First-principles data

r2SCAN+rVV10 gives BaHgNa2Te2 (P-3m1) a volume of 32 Å³/atom.
DFT (r2SCAN) gives Gd4Si2O7S3 (I41/amd) a volume of 15 Å³/atom. When it is measured, the volume is 14.93 Å³/atom (diffraction).
r2SCANh predicts that Li2GeO3 (C2/m) has a volume of 8 Å³/atom. Experimentally, Li2GeO3 (Cmc21) has a volume of 10.66 Å³/atom (diffraction).
DFT (r2SCAN) gives Ba2CuRuO6 (P63/mmc) a volume of 13 Å³/atom.
DFT (r2SCAN) predicts that Al12Nb (R-3) has a volume of 16 Å³/atom.
DFT (r2SCAN) predicts that As2Hf3 (Pnma) has a volume of 19 Å³/atom.
DFT (r2SCAN) gives Be12Mo (I4/mmm) a volume of 8 Å³/atom.
DFT (r2SCAN) gives Ag2Er5Os3 (P4/mmm) a volume of 21 Å³/atom.
r2SCAN+rVV10 gives Mg8Se9Zn (P3m1) a volume of 20 Å³/atom.
r2SCANh predicts that Ga20O40PdSn4 (C2/m) has a volume of 11 Å³/atom.
hybrid DFT (HSE06) gives Mg2ZnTe3 (Cmc21) a volume of 32 Å³/atom.
DFT (r2SCAN) gives Cu2Ge2Zr (I4/mmm) a volume of 15 Å³/atom.
r2SCAN+rVV10 gives B1 thorium monocarbide a volume of 19 Å³/atom.
hybrid DFT (HSE06) predicts that copper germanium sulfide (Imm2) has a volume of 19 Å³/atom.
DFT (r2SCAN) gives AlBa3O5 (I4/mcm) a volume of 17 Å³/atom.
hybrid DFT (HSE06) predicts that Ba2O9Sc2SrW (P-3m1) has a volume of 14 Å³/atom.
DFT (r2SCAN) gives AgGaSc2 (Fm-3m) a volume of 19 Å³/atom.
r2SCAN+rVV10 gives MoSi6Ta2 (C222) a volume of 14 Å³/atom.
DFT (r2SCAN) predicts that CoMnSc (Imma) has a volume of 15 Å³/atom.
r2SCAN+rVV10 gives Ac3BiS3 (Cc) (no spin) a volume of 29 Å³/atom.
DFT-PBEsol predicts that Be2LaPt3 (P6/mmm) has a volume of 15 Å³/atom.
DFT-PBEsol gives Hf5Tl2B8 (P-6m2) a volume of 12 Å³/atom.
DFT (r2SCAN) predicts that CaCd2F6 (P-3m1) has a volume of 13 Å³/atom.
DFT (r2SCAN) predicts that Tl4BaV2O8 (R-3m) has a volume of 19 Å³/atom.